With r2SCAN+U, we obtain for PbCo2F8 in I-42m, no. 121 a nearest neighbours (Co–F) of 1.84 Å and a nearest neighbours (Pb–F) of 2.37 Å. With r2SCAN+rVV10 shifted to the HSE06 gap, we obtain for vacancy-ordered double perovskite cesium hexachlorozirconate an onset of direct absorption at 10 per μm of 5.21 eV, a direct absorption at 589 nm of 0.00 per μm and an efficiency of an ideal solar cell 0.5 μm thick by direct absorption of 0.0 %. Calculations on Ba2CuAl4Si3 in P-4m2, no. 115 with r2SCAN yield a unscreened plasma energy of free electrons of 3.39 eV, a least unscreened plasma energy over polarisations of 1.36 eV, a lowest plasmon of 12.64 eV, a sunlight absorbed by an opaque piece of 42 %, a daylight through a 10 nm film of 23 % and a width of hyperbolic range of 0.00 eV. Calculations on Cu2O(SO4) in Pnnm with r2SCAN yield a net moment of 0.00 μB per atom. In experiments on CuS0.5O2.5 (alloy, C2/m), the saturation moment per atom is 0.0575 μB (along b, 1.5 K, neutron diffraction). With r2SCAN, we obtain for LaY14Sc in P4/mmm, no. 123 an energy of formation of 0.08 eV per atom. Calculations on KYMo2O8 in Pbcn, no. 60 with r2SCAN yield an electrons per atom (filled shells, K 3p) of 6.0, a band centre from the valence band top (filled shells, K 3p) of -10.81 eV, an electrons per atom (filled shells, Y 4d) of 1.1, a band centre from the valence band top (filled shells, Y 4d) of -2.89 eV, an electrons per atom (filled shells, Mo 4d) of 3.4 and a band centre from the valence band top (filled shells, Mo 4d) of -3.76 eV. Calculations on Ta3AsSe3 in P63/m with r2SCAN yield a shear modulus of 51.8 GPa, a Young's modulus of 131 GPa, a Poisson ratio of 0.27, a density of 9.47 g/cm³, a hydrostatic bulk modulus of 90.6 GPa and a universal anisotropy index of 0.79. Calculations on Ra2HoCu2CoO7 in Pmmm with HSE06 (remark: 4f moments left out) yield a sizes of the largest moments within atomic spheres (Co) of 1.69 μB and a sizes of the largest moments within atomic spheres (Cu) of 0.67 μB. Calculations on NbSe2S in P21/m, no. 11 with r2SCAN+rVV10 yield an electrons per atom (filled shells, Nb 4d) of 4.0, an electrons per atom (filled shells, Se 4p) of 4.1, a band centre from the Fermi level (filled shells, Se 4p) of -3.94 eV, an electrons per atom (filled shells, S 3p) of 4.5 and a band centre from the Fermi level (filled shells, S 3p) of -4.32 eV. Calculations on Sc4NiZnGa2 in R-3m, no. 166 with r2SCAN yield an electrons per atom (filled shells, Sc 3d) of 1.9, a band centre from the Fermi level (filled shells, Sc 3d) of -1.91 eV, an electrons per atom (filled shells, Ni 3d) of 8.9, a band centre from the Fermi level (filled shells, Ni 3d) of -1.93 eV, an electrons per atom (filled shells, Zn 3d) of 9.9 and a band centre from the Fermi level (filled shells, Zn 3d) of -7.48 eV. With r2SCAN+rVV10, we obtain for Rb2TiSe2S in P-1, no. 2 an electron density of states mass of 10 m_e, an effective density of conduction states at 300 K of 8e+20 per cm³, a distance to the next conduction band of 0.73 eV, a hole mass of 4.5 m_e, a hole density of states mass of 6.3 m_e and an effective density of valence states at 300 K of 3.9e+20 per cm³. Calculations on K4CdV5O15Cl in P4, no. 75 with r2SCAN yield a bulk modulus of 38 GPa. Calculations on Na2BaAg2Sb2 in R-3m with HSE06 yield a calculated band gap of 0.30 eV. Calculations on C26H20B2Br2N4O4 in P-1, no. 2 with r2SCAN+rVV10 yield an energy of formation of -0.21 eV per atom. Calculations on Ba4ZrV3O12 in C2, no. 5 with r2SCAN+U yield an elastic constant (C11) of 232 GPa, an elastic constant (C12) of 79.0 GPa, an elastic constant (C13) of 75.0 GPa, an elastic constant (C22) of 227 GPa, an elastic constant (C23) of 67.2 GPa and an elastic constant (C33) of 205 GPa. With r2SCAN, we obtain for V2Pd2Pt in Cmmm, no. 65 a mean Bader basin volume (V) of 10.0 Å³, a mean Bader basin volume (Pd) of 17.4 Å³ and a mean Bader basin volume (Pt) of 18.7 Å³.